Crystal; Symmetry; Case; Theory; Remark; Atomic volume [Å3/atom]; lab value
rutile tin dioxide; P42/mnm; initial structure: Imma; DFT (PBEsol); -; 12.2; volume 11.92 Å³/atom (diffraction)
trigonal Al2GaP2As; P3m1; -; MACE-MPA-0+D3(BJ) (machine-learned potential); -; 21.0; -
orthorhombic ordered W0.25Mo0.75S2; Imm2; under biaxial strain of -1.5% in the (010) plane; GFN1-xTB (tight binding); doubtful: it relaxed to a cell whose proportions differ from the given one's by over 8%; 17.1; -
bcc titanium; -; -; DFT (LDA); -; 15.9; volume 17.68 Å³/atom (298 K, diffraction)